Simulation summary

In experiments on KMgF3 (Pm-3m), the static permittivity is 5.98. According to PBE0, perovskite KMgF3 (space group Pm-3m, No. 221) has a static dielectric constant of 6.7. Experimentally, LiGaO2 (Pna21) has a static permittivity of 8.5 (for longitudinal-wave transducer element). At the PBE+D3 level, orthorhombic LiGaO2 (space group Pna2_1, No. 33) shows a static dielectric constant of 7.0. In experiments on Ba3NiTa2O9 (P-3m1), the static permittivity is 23 (perovskite, ceramic, microwave frequency). At the PBE+D3 level, Ba3NiTa2O9 (space group P-3m1) shows a static dielectric constant of 28.1. When CaMoO4 (I41/a) is measured, the static permittivity is 10.79. At the HSE06 level, scheelite-type CaMoO4 (space group I41/a) shows a static dielectric constant of 11.1. Experiment gives CeO2 (Fm-3m) a static permittivity of 26 (cubic). At the PBE0 level, fluorite CeO2 shows a static dielectric constant of 27.6. Measurements on SrSe (Fm-3m) find a static permittivity of 8.5. At the PBEsol level, rock-salt SrSe (space group Fm-3m) shows a static dielectric constant of 11.5. In experiments on TbMnO3 (Pnma), the static permittivity is 16.27 (single crystal, along a, 300 K, infrared reflectivity). According to revPBE, orthorhombic TbMnO3 has a static dielectric constant of 23.7. Measurements on ZnSe (F-43m) find a static permittivity of 9.2 (300 K). At the RPBE level, ZnSe shows a static dielectric constant of 11.1.